DFT results

[optB86b-vdW] filled skutterudite LaFe₄Sb₁₂: spin moment at the Fe site = 0.30 μB
[r2SCAN+D4] orthorhombic lanthanum orthoferrite in Pnma: spin moment at the Fe site = 3.79 μB; vs measured: ordered moment 4.4 μB (orthorhombic perovskite, for Fe, neutron diffraction)
[HSEsol] L10 iron platinum: spin moment at the Fe site = 3.48 μB, spin moment at the Pt site = 0.36 μB; vs measured: ordered moment 2.8 μB (for Fe, by neutron diffraction, on a bulk sample)
[GGA-PBEsol] iron pyroborate in P1̄: spin moment at the Fe site = 3.33 μB
[B3LYP] mullite-type Bi₂Fe₄O₉: spin moment at the Fe site = 3.93 μB, spin moment at the O site = 0.20 μB; vs measured: ordered moment 3.52 μB (single crystal, for Fe, 15 K, single-crystal neutron diffraction)